When scheelite-type sodium periodate is calculated with r²SCAN, the ε_inf is 2.99.
As measured, Na2S2 (R-3m) has a volume of 26.23 Å³/atom (diffraction). When β-Na2S2 [P63/mmc] is calculated with r²SCAN, the mean atomic volume is 22.1 Å³ per atom.
Experiment gives TbFeO3 (Pnma) a = 5.33, b = 5.6, c = 7.65 Å (orthorhombic perovskite, single crystal, 300 K, Pbnm setting, x-ray diffraction, on the paper's own axes). We ran PBE+U on orthorhombic perovskite terbium orthoferrite and found that its cell parameter a is 5.662 Å, its b is 7.720 Å and its c is 5.341 Å.
When KSbSe2 [P-1, #2] (on the r2SCAN+rVV10 structure) is calculated with G0W0 from HSE06, the computed E_g^dir is 2.67 eV.
In experiments on Co2SiO4 (Pnma), the volume is 10.57 Å³/atom (diffraction). When Co2SiO4 (cobalt orthosilicate) [Pnma, #62] is calculated with r²SCAN+rVV10, the mean atomic volume is 10.3 Å³ per atom.
Measurements on CsMnBr3 (P63/mmc) find a C33 of 39.3 GPa (single crystal, 298 K, ultrasonic phase comparison) and a C44 of 2.9 GPa (single crystal, 298 K, ultrasonic phase comparison). We ran PBE0 on CsMnBr3 (cesium manganese bromide) [P63/mmc, #194] and found that its elastic constant C33 is 36.5 GPa, its elastic constant C44 is 1.0 GPa and its elastic constant C66 is 7.0 GPa.
When barium samarium indium selenide (Ba2SmInSe5) [Cmc21, #36] (on the r2SCAN+rVV10 structure) is calculated with r²SCAN0 (remark: 4f levels left out), the computed E_g^dir is 2.88 eV.
Measurements on RbC8 (Fddd) find a = 4.926, b = 8.532, c = 22.471 Å (X-ray diffraction, on the paper's own axes). When RbC8 (rubidium graphite) [Fddd, #70] is calculated with LAK, the cell parameter a is 4.958 Å, the b is 8.588 Å and the c is 22.927 Å.
Experiment gives Cr2Nb (Fd-3m) a bulk modulus of 229.4 GPa (experiment quoted from Chu et al. 1995). We ran vdW-DF-cx on C15 Cr2Nb [Fd-3m, #227] and found that its bulk modulus is 255 GPa.
We ran optB86b-vdW on Eu (europium) [Im-3m, #229] (remark: in its own antiferromagnetic order) and found that its magnetic moment is 0.00 μB per atom.
We ran BLYP on MoPt [Pmma] and found that its mean atomic volume is 16.1 Å³ per atom.
Experiment gives ZrAg (P4/nmm) a = 3.468, c = 6.603 Å (diffraction). We ran r²SCAN+D3 on B11 ZrAg [P4/nmm] and found that its cell parameter a is 3.458 Å and its c is 6.567 Å.